crystal	symmetry	functional	result	observed
tetragonal In2AlAs3	#119	r2SCAN and r2SCAN+rVV10	refractive index n_⊥ for polarisation normal to c 3.256; refractive index n_c (E ∥ c) 3.236	-
In3PO4	P63	r2SCAN	refractive index n_⊥ for polarisation normal to c 2.427; refractive index n_c (E ∥ c) 2.912	-
Mg2CdS3	Fdd2	r2SCAN	n (E ∥ a) 2.062; index of refraction for b-polarized light 2.061; refractive index n_c (E ∥ c) 2.060	-
KZnSb	P-6m2	r2SCAN	refractive index n_⊥ for polarisation normal to c 3.424; refractive index n_c (E ∥ c) 2.049	-
tetragonal Sr4Bi2O	#107	r2SCAN	refractive index n_⊥ for polarisation normal to c 2.882; refractive index n_c (E ∥ c) 2.773	-
wurtzite ZnTe	P63mc	r2SCAN and r2SCAN+rVV10	refractive index n_⊥ for polarisation normal to c 2.754; refractive index n_c (E ∥ c) 2.784	ZnTe (F-43m): refractive index 2.79 (at 1000 nm, 298 K), refractive index 3.1 (300 K, near the band gap, on its long-wavelength side)
monoclinic Ge2OF4	#9	r2SCAN and r2SCAN+rVV10	refractive index n for polarisation along θ = 31° from z, φ = 0° from x 1.525; refractive index n for polarisation along θ = 59° from z, φ = 180° from x 1.551; index of refraction for b-polarized light 1.568	-
tetragonal GaO (gallium monoxide)	#92	r2SCAN	refractive index n_⊥ for polarisation normal to c 1.897; refractive index n_c (E ∥ c) 2.018	-
tetragonal ZnBeTe2	#122	r2SCAN and r2SCAN+rVV10	refractive index n_⊥ for polarisation normal to c 2.731; refractive index n_c (E ∥ c) 2.699	-
hexagonal Rb2S2 (rubidium disulfide)	#189	r2SCAN and r2SCAN+rVV10	refractive index n_⊥ for polarisation normal to c 1.667; refractive index n_c (E ∥ c) 1.836	-
monoclinic SeS2 (selenium disulfide)	#5	r2SCAN and r2SCAN+rVV10	n (E ∥ a) 2.157; index of refraction for b-polarized light 2.364; refractive index n_c (E ∥ c) 3.059	-
Be2PN3	Cmc21	r2SCAN	n (E ∥ a) 2.076; index of refraction for b-polarized light 2.063; refractive index n_c (E ∥ c) 2.114	-
monoclinic ordered BeSiAs1.5P0.5	#5	r2SCAN	refractive index n for polarisation along θ = 7° from z, φ = 0° from x 3.053; index of refraction for b-polarized light 3.060; refractive index n for polarisation along θ = 83° from z, φ = 180° from x 3.091	-
NaH2PO4·H2O	Pna21	r2SCAN	n (E ∥ a) 1.493; index of refraction for b-polarized light 1.495; refractive index n_c (E ∥ c) 1.462	refractive index 1.456, refractive index 1.4852 (at 589 nm, anisotropic crystal)
hexagonal MoS2 (molybdenum disulphide)	#187	r2SCAN	refractive index n_⊥ for polarisation normal to c 3.772; refractive index n_c (E ∥ c) 2.244	MoS2 (layered, uniaxial, P63/mmc): refractive index 4.07 (at 1550 nm, in the basal plane, spectroscopic ellipsometry); MoS2 (molybdenite, P63/mmc): refractive index 4.7 (at 589.3 nm)
SiO2	P6322	r2SCAN	refractive index n_⊥ for polarisation normal to c 1.444; refractive index n_c (E ∥ c) 1.448	SiO2 (quartz, P3121): refractive index 1.553 (single crystal, at 450 nm, in the basal plane); SiO2 (α-quartz, P3121): refractive index 1.544 (along c, electronic long-wavelength limit, extrapolated from dispersion)
monoclinic Ga4SnS7	#7	r2SCAN	index of refraction for b-polarized light 2.285; refractive index n for polarisation along θ = 65° from z, φ = 180° from x 2.387; refractive index n for polarisation along θ = 25° from z, φ = 0° from x 2.396	-
orthorhombic La3NbO7	#20	r2SCAN	n (E ∥ a) 2.143; index of refraction for b-polarized light 2.153; refractive index n_c (E ∥ c) 2.134	-
orthorhombic ordered Ga0.2Al0.8Sb	#44	r2SCAN	n (E ∥ a) 3.315; index of refraction for b-polarized light 3.298; refractive index n_c (E ∥ c) 3.303	-
triclinic Se2F	#1	r2SCAN and r2SCAN+rVV10	refractive index n for polarisation along θ = 69° from z, φ = −94° from x 1.988; refractive index n for polarisation along θ = 77° from z, φ = 1° from x 2.478; refractive index n for polarisation along θ = 26° from z, φ = 121° from x 3.409	-
Al2GeSe	I-42d	r2SCAN	refractive index n_⊥ for polarisation normal to c 3.020; refractive index n_c (E ∥ c) 3.075	-
monoclinic Ag4CdGe2S7	#9	r2SCAN	index of refraction for b-polarized light 2.535; refractive index n for polarisation along θ = 44° from z, φ = 180° from x 2.553; refractive index n for polarisation along θ = 46° from z, φ = 0° from x 2.634	-
tetragonal ordered LiTa0.5Nb0.5O3	#99	r2SCAN	refractive index n_⊥ for polarisation normal to c 2.077; refractive index n_c (E ∥ c) 1.978	-
rhombohedral Bi2MgSnO6	#146	r2SCAN	refractive index n_⊥ for polarisation normal to c 2.282; refractive index n_c (E ∥ c) 2.224	-
orthorhombic Ba(BF4)F	#31	r2SCAN	n (E ∥ a) 1.468; index of refraction for b-polarized light 1.454; refractive index n_c (E ∥ c) 1.470	-
monoclinic In2Se3 (diindium triselenide)	#9	r2SCAN	index of refraction for b-polarized light 2.625; refractive index n for polarisation along θ = 73° from z, φ = 0° from x 2.626; refractive index n for polarisation along θ = 17° from z, φ = 180° from x 2.691	-
tetragonal ordered Zr0.75Ti0.25O2	#121	r2SCAN	refractive index n_⊥ for polarisation normal to c 2.338; refractive index n_c (E ∥ c) 2.196	-
orthorhombic zinc dichloride	-	r2SCAN and r2SCAN+rVV10	n (E ∥ a) 1.732; index of refraction for b-polarized light 1.714; refractive index n_c (E ∥ c) 1.735	ZnCl2 (phase not stated): refractive index 1.681 (at 589 nm, in the basal plane, hexagonal crystals), refractive index 1.713 (at 589 nm, along c, hexagonal crystals)
monoclinic GeSiON2	#8	r2SCAN	index of refraction for b-polarized light 1.816; refractive index n for polarisation along θ = 84° from z, φ = 0° from x 1.882; refractive index n for polarisation along θ = 6° from z, φ = 180° from x 1.922	-
orthorhombic Ba4In6O13	#45	r2SCAN	n (E ∥ a) 2.064; index of refraction for b-polarized light 2.117; refractive index n_c (E ∥ c) 2.065	-
tetragonal ordered Mg0.5Cd0.5Te	#115	r2SCAN	refractive index n_⊥ for polarisation normal to c 2.464; refractive index n_c (E ∥ c) 2.448	-
rhombohedral Ag2TiTeO6	#146	r2SCAN	refractive index n_⊥ for polarisation normal to c 2.305; refractive index n_c (E ∥ c) 2.175	-